Calculated properties

InAl2NP2 [#44], ε_biax = -1.5% in the (001) plane
functional: LDA
volume: 17.6 Å³ per atom

NbO-type molybdenum mononitride
functional: mBEEF
volume: 11.3 Å³ per atom
observed: MoN (P63mc): volume = 10.01 Å³/atom (diffraction)

AgGa3As2Se2 [#115], ε_biax = -1.2% in the (110) plane
functional: CAM-B3LYP
volume: 23.8 Å³ per atom

Hf3VC4 [#221]
functional: r2SCAN
volume: 11.7 Å³ per atom

MoSi2-type Zr2Pd [#139]
functional: PBEsol
volume: 19.4 Å³ per atom
observed: volume = 19.87 Å³/atom (diffraction)

niobium (Nb) [#70]
functional: GFN1-xTB (tight binding)
remark: doubtful: it relaxed to a cell whose proportions differ from the given one's by over 8%
volume: 19.7 Å³ per atom
observed: Nb (Im-3m): volume = 17.98 Å³/atom (diffraction)

Zr6ScGa2O3 [#12]
functional: r2SCAN+D3(BJ)-ATM
volume: 16.5 Å³ per atom

WPdPt [#63], ε_biax = +3.6% in the (100) plane
functional: HSEsol
volume: 15.3 Å³ per atom

Ga2Se2Te [#109]
functional: mBEEF
volume: 30.1 Å³ per atom
observed: volume = 28.26 Å³/atom (diffraction)

ZrTaSnSe6 [#156]
functional: SCAN+rVV10
volume: 24.7 Å³ per atom

Mo2RhCo [#47], +3.6% axial strain in the [001] direction
functional: HSE06
volume: 13.7 Å³ per atom

CuVO3 [#63]
functional: PBEsol
volume: 13.7 Å³ per atom

GaAl4N2As3 [R3m]
functional: PBEsol
volume: 17.4 Å³ per atom

BaAlSiN3 [P21]
functional: r2SCAN
volume: 12.7 Å³ per atom

Ti2NSb [#194]
functional: PBEsol
volume: 14.2 Å³ per atom

Pt [Fm-3m], +1% biaxial strain in the (110) plane
functional: WC
volume: 15.3 Å³ per atom
observed: unstrained Pt (Fm-3m): volume = 15.09 Å³/atom (diffraction)